Computed values

Zn3Mn (#221) by GGA-PBEsol (remark: not the ground state) -> elastic constant C12 76.95 GPa, elastic constant C44 82.58 GPa, largest spin moment on one atom 2.551 μB, Poisson's ratio (Hill average) 0.253, longitudinal speed of sound in a polycrystal 4.780 km/s, transverse speed of sound in a polycrystal 2.750 km/s [measured: Zn3Mn (α): ordered moment 2.5 μB (for Mn, neutron diffraction)]
CoCu (#12) by rev-vdW-DF2 -> net moment 0.76 μB per atom
GeHf2O6 (#21) by MACE-MPA-0 (machine-learned potential) -> lowest optical phonon at the zone centre (negative if imaginary) -65.81 cm⁻¹
GeSiN2O (P21) by GW (G₀W₀@PBE) -> calculated band gap 5.70 eV
Zn6S5Se (#156), under biaxial strain of -2% in the (0001) plane by GLLB-SC -> hole mass (harmonic mean over directions) 0.452 m_e
CdO (Fm-3m), at 12 GPa by GGA-PBE (remark: without LO-TO splitting) -> top optical phonon 299 cm⁻¹ [measured: CdO (rocksalt, Fm-3m) at ambient pressure: highest zone-centre phonon 262 cm⁻¹ (infrared measurements)]
yttria (#132) by MACE-MPA-0 (machine-learned potential) -> volume 16.4 Å³ per atom [measured: Y2O3 (Ia-3): volume 14.90 Å³/atom (295 K, diffraction)]
TiTaMo4 (#38), ε_[001] = +2.4%, uniaxial by AM05 -> density of states within about 0.2 eV of the Fermi level 0.661 states/eV per atom
TiSnSe4 (P-3m1), +1.5% biaxial strain in the (0001) plane, other dimensions held by DFT-LDA -> energy relative to the unstrained cell 4.717 meV/atom, mean in-plane stress, positive in tension 2.155 GPa
Sb3GaSe4Te2, sheet by WC (remark: doubtful) -> electron affinity 4.72 eV
ZrTaTi2Si4 (#47) by revTPSS -> density of states within about 0.2 eV of the Fermi level 0.549 states/eV per atom
Mo2SeTe3 (P3m1) by PBE0 -> calculated band gap 1.69 eV